Benchmark for SmZn5 (P6/mmm)

Lattice constant c
- measured: 4.268 Å (diffraction)
- calculated, GGA-PBEsol: 4.192 Å

Volume
- measured: 17.68 Å³/atom (diffraction)
- calculated, GGA-PBE: 17.52 Å³/atom
- calculated, SevenNet-l3i5 (machine-learned potential): 17.65 Å³/atom
- calculated, r2SCAN+rVV10: 16.71 Å³/atom
- calculated, GGA-PBEsol: 17 Å³/atom
- calculated, r2SCAN meta-GGA: 16.91 Å³/atom

Lattice constant a
- measured: 5.357 Å (diffraction)
- calculated, GGA-PBEsol: 5.3 Å